Computed values

crystal & space group & functional & remark & result & experimental value \\
\hline
hexagonal MoTe2 & - & PBEsol on HSE06 bands with spin–orbit coupling & - & basal-plane μ_p at 300 K 129.4 cm²/(V s); hole mobility parallel to c at T = 300 K 62.84 cm²/(V s); hole mobility along the stress direction at 300 K 129.4 cm²/(V s); μ_p (⊥ stress, avg., 300 K) 96.11 cm²/(V s) & - \\
Al3As2Sb & I-4m2 & PBEsol on HSE06 bands with spin–orbit coupling & - & basal-plane μ_p at 300 K 677.1 cm²/(V s); hole mobility parallel to c at T = 300 K 342.7 cm²/(V s); 300 K average hole mobility in the plane of the applied strain 677.1 cm²/(V s); hole mobility μ_h normal to the plane of strain at 300 K 342.7 cm²/(V s) & - \\
trigonal AlB2N3 & P3m1, No. 156 & PBEsol on HSE06 bands with spin–orbit coupling & - & basal-plane μ_p at 300 K 56.47 cm²/(V s); hole mobility parallel to c at T = 300 K 9.211 cm²/(V s); hole mobility along the stress direction at 300 K 56.47 cm²/(V s); μ_p (⊥ stress, avg., 300 K) 32.84 cm²/(V s) & - \\
ScGaAlN3 & P3m1 & PBEsol on HSE06 bands with spin–orbit coupling & - & basal-plane μ_p at 300 K 34.84 cm²/(V s); hole mobility parallel to c at T = 300 K 243.4 cm²/(V s); 300 K average hole mobility in the plane of the applied strain 34.84 cm²/(V s); hole mobility μ_h normal to the plane of strain at 300 K 243.4 cm²/(V s) & - \\
tetragonal Si2CGe & I-42d, No. 122 & PBEsol on HSE06 bands with spin–orbit coupling & - & basal-plane μ_p at 300 K 69.16 cm²/(V s); hole mobility parallel to c at T = 300 K 69.74 cm²/(V s); 300 K average hole mobility in the plane of the applied strain 69.16 cm²/(V s); hole mobility μ_h normal to the plane of strain at 300 K 69.74 cm²/(V s) & - \\
tetragonal ZnTiN2 & I-42d, No. 122 & PBEsol on HSE06 bands with spin–orbit coupling & - & basal-plane μ_p at 300 K 79.41 cm²/(V s); hole mobility parallel to c at T = 300 K 64.72 cm²/(V s); 300 K average hole mobility in the plane of the applied strain 79.41 cm²/(V s); hole mobility μ_h normal to the plane of strain at 300 K 64.72 cm²/(V s) & - \\
w-AlN & - & PBEsol on HSE06 bands with spin–orbit coupling & - & basal-plane μ_p at 300 K 27.80 cm²/(V s); hole mobility parallel to c at T = 300 K 163.2 cm²/(V s); hole mobility along the stress direction at 300 K 163.2 cm²/(V s); μ_p (⊥ stress, avg., 300 K) 27.80 cm²/(V s) & hole mobility = 14 cm²/(V s) (298 K), hole mobility = 14 cm²/(V s) (wurtzite, 300 K, intrinsic), hole mobility = 14 cm²/(V s) (wurtzite, highest value) \\
trigonal GaAl2BP4 & P3m1, No. 156 & PBEsol on HSE06 bands with spin–orbit coupling & - & basal-plane μ_p at 300 K 187.8 cm²/(V s); hole mobility parallel to c at T = 300 K 44.77 cm²/(V s); 300 K average hole mobility in the plane of the applied strain 187.8 cm²/(V s); hole mobility μ_h normal to the plane of strain at 300 K 44.77 cm²/(V s) & - \\
ZnGeP2 & P-4m2 & PBEsol on HSE06 bands with spin–orbit coupling & doubtful & basal-plane μ_p at 300 K 345.9 cm²/(V s); hole mobility parallel to c at T = 300 K 372.3 cm²/(V s); 300 K average hole mobility in the plane of the applied strain 345.9 cm²/(V s); hole mobility μ_h normal to the plane of strain at 300 K 372.3 cm²/(V s) & ZnGeP2 (I-42d): hole mobility = 20 cm²/(V s) (295 K), hole mobility = 20 cm²/(V s) (1e+13 carriers per cm³, p-type) \\
ZnHfN2 & P3m1 & PBEsol on HSE06 bands with spin–orbit coupling & - & basal-plane μ_p at 300 K 158.5 cm²/(V s); hole mobility parallel to c at T = 300 K 61.32 cm²/(V s); hole mobility along the stress direction at 300 K 61.32 cm²/(V s); μ_p (⊥ stress, avg., 300 K) 158.5 cm²/(V s) & - \\
trigonal GeSi2 & P-3m1, No. 164 & PBEsol on HSE06 bands with spin–orbit coupling & doubtful & basal-plane μ_p at 300 K 1446 cm²/(V s); 300 K average hole mobility in the plane of the applied strain 1446 cm²/(V s) & - \\
rhombohedral ZnGeN2 & R-3m, No. 166 & PBEsol on HSE06 bands with spin–orbit coupling & doubtful & basal-plane μ_p at 300 K 52.66 cm²/(V s); hole mobility parallel to c at T = 300 K 91.92 cm²/(V s); 300 K average hole mobility in the plane of the applied strain 72.29 cm²/(V s); hole mobility μ_h normal to the plane of strain at 300 K 52.66 cm²/(V s) & - \\
CuPt-ordered Ga0.5Al0.5As & R3m, No. 160 & PBEsol on HSE06 bands with spin–orbit coupling & doubtful & basal-plane μ_p at 300 K 258.4 cm²/(V s); hole mobility parallel to c at T = 300 K 227.7 cm²/(V s); 300 K average hole mobility in the plane of the applied strain 258.4 cm²/(V s); hole mobility μ_h normal to the plane of strain at 300 K 227.7 cm²/(V s) & - \\
trigonal Al2BP2As & P3m1, No. 156 & PBEsol on HSE06 bands with spin–orbit coupling & - & basal-plane μ_p at 300 K 388.8 cm²/(V s); hole mobility parallel to c at T = 300 K 62.02 cm²/(V s); 300 K average hole mobility in the plane of the applied strain 388.8 cm²/(V s); hole mobility μ_h normal to the plane of strain at 300 K 62.02 cm²/(V s) & - \\
tetragonal ordered AlP0.5Sb0.5 & P-4m2, No. 115 & PBEsol on HSE06 bands with spin–orbit coupling & - & basal-plane μ_p at 300 K 807.6 cm²/(V s); 300 K average hole mobility in the plane of the applied strain 631.8 cm²/(V s); hole mobility μ_h normal to the plane of strain at 300 K 807.6 cm²/(V s) & - \\
tetragonal InGa2N3 & I-4m2, No. 119 & PBEsol on HSE06 bands with spin–orbit coupling & - & basal-plane μ_p at 300 K 113.7 cm²/(V s); hole mobility parallel to c at T = 300 K 97.18 cm²/(V s); hole mobility along the stress direction at 300 K 97.18 cm²/(V s); μ_p (⊥ stress, avg., 300 K) 113.7 cm²/(V s) & - \\
rhombohedral SrIn2P2 & R-3m, No. 166 & PBEsol on HSE06 bands with spin–orbit coupling & doubtful & basal-plane μ_p at 300 K 216.7 cm²/(V s) & - \\
trigonal ordered Ga0.75Al0.25N & P3m1, No. 156 & PBEsol on HSE06 bands with spin–orbit coupling & - & basal-plane μ_p at 300 K 57.24 cm²/(V s); hole mobility parallel to c at T = 300 K 13.55 cm²/(V s); 300 K average hole mobility in the plane of the applied strain 57.24 cm²/(V s); hole mobility μ_h normal to the plane of strain at 300 K 13.55 cm²/(V s) & - \\
tetragonal B2NP & P-4m2, No. 115 & PBEsol on HSE06 bands with spin–orbit coupling & doubtful & basal-plane μ_p at 300 K 487.3 cm²/(V s); hole mobility parallel to c at T = 300 K 463.8 cm²/(V s); hole mobility along the stress direction at 300 K 463.8 cm²/(V s); μ_p (⊥ stress, avg., 300 K) 487.3 cm²/(V s) & - \\
rhombohedral ordered Sc0.75Al0.25N & R-3m, No. 166 & PBEsol on HSE06 bands with spin–orbit coupling & - & basal-plane μ_p at 300 K 305.5 cm²/(V s); hole mobility parallel to c at T = 300 K 671.1 cm²/(V s); 300 K average hole mobility in the plane of the applied strain 305.5 cm²/(V s); hole mobility μ_h normal to the plane of strain at 300 K 671.1 cm²/(V s) & - \\
tetragonal AgAlSe2 & P-4m2, No. 115 & PBEsol on HSE06 bands with spin–orbit coupling & - & basal-plane μ_p at 300 K 40.70 cm²/(V s); hole mobility parallel to c at T = 300 K 45.09 cm²/(V s); 300 K average hole mobility in the plane of the applied strain 40.70 cm²/(V s); hole mobility μ_h normal to the plane of strain at 300 K 45.09 cm²/(V s) & - \\
InGaN2 & R3m & PBEsol on HSE06 bands with spin–orbit coupling & - & basal-plane μ_p at 300 K 120.6 cm²/(V s); hole mobility parallel to c at T = 300 K 35.97 cm²/(V s); 300 K average hole mobility in the plane of the applied strain 120.6 cm²/(V s); hole mobility μ_h normal to the plane of strain at 300 K 35.97 cm²/(V s) & - \\
2H-WS2 & P6_3/mmc, No. 194 & PBEsol on HSE06 bands with spin–orbit coupling & - & basal-plane μ_p at 300 K 997.5 cm²/(V s); hole mobility parallel to c at T = 300 K 602.1 cm²/(V s); hole mobility along the stress direction at 300 K 997.5 cm²/(V s); μ_p (⊥ stress, avg., 300 K) 799.8 cm²/(V s) & - \\
trigonal HfSnS4 & P-3m1, No. 164 & PBEsol on HSE06 bands with spin–orbit coupling & - & basal-plane μ_p at 300 K 17.37 cm²/(V s); 300 K average hole mobility in the plane of the applied strain 17.37 cm²/(V s) & - \\